Calculated properties

- CdInPS (space group R3m): PET-OMAD-S (machine-learned potential) V/N 25 A^3/atom
- NaLaHf2O6 (space group R3): SevenNet-l3i5 (machine-learned potential) V/N 14 A^3/atom
- SnScAgO4 (space group I-4, tetragonal): HSE06 hybrid DFT V/N 18 A^3/atom
- 3C-silicon carbide (space group F-43m, cubic), +4.5% biaxial strain parallel to (111): DFT (PBEsol) V/N 11 A^3/atom; vs measured: unstrained SiC (F-43m): volume 10.35 Å³/atom (diffraction)
- AlKS2 (space group C2/c, monoclinic): PET-OMAD-S (machine-learned potential) V/N 26 A^3/atom
- InGa2B2Bi5 (space group R3m, rhombohedral): HSE06 hybrid DFT V/N 28 A^3/atom
- CdLiSeI (space group R3m, rhombohedral): DFT (PBEsol) V/N 30 A^3/atom
- Fe2Al3Ga (space group C2), -1% biaxial strain in the (001) plane: HSE06 hybrid DFT V/N 12 A^3/atom
- RhIrPb2N2 (space group Pmmm, orthorhombic): r2SCAN meta-GGA V/N 19 A^3/atom
- Pt3SSe2Te3 (space group P3m1), +2% uniaxial strain along [1-100]: HSE06+D3(BJ) V/N 21 A^3/atom
- Ca3BaGe8 (space group R32, rhombohedral): DFT-LDA V/N 24 A^3/atom
- Ga2PAs (space group P3m1, trigonal), -0.5% biaxial strain parallel to (0001): DFT (PBEsol) V/N 21 A^3/atom
- CdZnAt4 (space group P2221, orthorhombic): DFT-LDA V/N 40 A^3/atom
- Ga2CuLiSe4 (space group I-42m, tetragonal), -0.5% uniaxial strain parallel to [100]: r2SCAN meta-GGA V/N 22 A^3/atom
- Cu6SeS3 (space group R3, rhombohedral): vdW-DF3-opt2 V/N 15 A^3/atom
- HfCu2BaS4 (space group I222, orthorhombic), +2.4% uniaxial strain parallel to [100]: PET-OMat-S (machine-learned potential) V/N 25 A^3/atom
- Ta2NbAsN2 (space group Amm2): HSE12s V/N 13 A^3/atom
- Sr4Pd3PtAs4 (space group C2): MACE-MPA-0 (machine-learned potential) V/N 24 A^3/atom
- ZnSnF6 (space group Fm-3m): r2SCAN meta-GGA V/N 16 A^3/atom; vs measured: ZnSnF6 (R-3): volume 13.55 Å³/atom (diffraction)
- AuBr3 (gold tribromide) (space group P-1, triclinic), P = 4.5 GPa: r2SCAN+D3(BJ) V/N 25 A^3/atom; vs measured: AuBr3 (P21/c) at ambient pressure: volume 30.66 Å³/atom (diffraction)
- AuRu2Ca3 (space group P4/mmm, tetragonal): DFT (PBEsol) V/N 21 A^3/atom
- InZnAuTi (space group F-43m, cubic): PET-OMAD-S (machine-learned potential) V/N 17 A^3/atom
- SnCuSr (space group P63/mmc, hexagonal): r2SCAN meta-GGA V/N 27 A^3/atom
- KGaGeSe4 (space group I-4): HSE06 hybrid DFT V/N 30 A^3/atom
- Ir2LaMgGe2 (space group P-3m1, trigonal): SevenNet-l3i5 (machine-learned potential) V/N 19 A^3/atom
- AlIn4PAs4 (space group Imm2, orthorhombic): PET-OMAD-S (machine-learned potential) V/N 27 A^3/atom
- TaIrPtZn (space group I-4m2): PET-OMat-S (machine-learned potential) V/N 15 A^3/atom
- Sn3Si6C (space group Imm2, orthorhombic), +2% biaxial strain parallel to (001): r2SCAN meta-GGA V/N 22 A^3/atom
- CsNO3 (space group Pmmn): DFT (PBEsol) V/N 17 A^3/atom; vs measured: CsNO3 (P31): volume 18.00 Å³/atom (diffraction)
- Mn2Ge (space group P63/mmc), -0.5% biaxial strain in the (0001) plane: OFR2 V/N 12 A^3/atom
- Au2GeTe3 (space group Cmc21, orthorhombic): r2SCAN+D3(BJ) (remark: doubtful: the cells may differ in a second way, such as a distortion that only some of them made, so their differences needn't come from the stated change) V/N 30 A^3/atom
- Ru4Sr2Ge2AsP (space group Amm2, orthorhombic): SCAN+rVV10 V/N 18 A^3/atom